Simulation summary

1. O5Ta2 in Cmmm, relaxed from Cmmm: r2SCAN0 theoretical band gap 4.69 eV [observed: O5Ta2 (phase not stated): band gap = 4.0 eV (n-type)]
2. GaIr2Sc in Fm-3m: HSE12 theoretical band gap 0.00 eV
3. AuCsKSb in Ama2: GGA-PBEsol theoretical band gap 1.23 eV
4. BrClI2Rb2 in Cm: HSE theoretical band gap 2.96 eV
5. HfTiTa8Mo2 in P-1: HSE theoretical band gap 0.00 eV
6. AsBaMg2P in P3m1: GW (G0W0 from HSE06) theoretical band gap 1.99 eV
7. Lu4TeS5 in Pm: r²SCAN theoretical band gap 0.92 eV
8. Sn2PtSSe5 in P3m1, at 4 GPa: r²SCAN (remark: doubtful: the gap is so narrow that the bands may be crossed or inverted) theoretical band gap 0.04 eV
9. RhScTi in P-62m: WC theoretical band gap 0.00 eV
10. PbO in Pnma, at 1 GPa: HSE theoretical band gap 2.47 eV [observed: PbO (tetragonal alpha-PbO (litharge), P4/nmm) at ambient pressure: band gap = 1.8 eV (single crystal, reflectivity)]
11. In4NP2As in Amm2: GGA-PBEsol theoretical band gap 0.00 eV
12. stannite Ag2S4SiZn: B3PW91 theoretical band gap 2.68 eV [observed: Ag2S4SiZn (monoclinic, Pc): band gap = 3.28 eV (direct)]
13. AgF6Se in Fm-3m, keeping the AgTeF6 lattice: HSE theoretical band gap 0.00 eV
14. Ga6P2AsSb3 in P3m1: vdW-DF-cx theoretical band gap 0.00 eV
15. GaLaRh in C2/m: HSE theoretical band gap 0.00 eV
16. Lu3ZrO in Pm-3m: HSE theoretical band gap 0.00 eV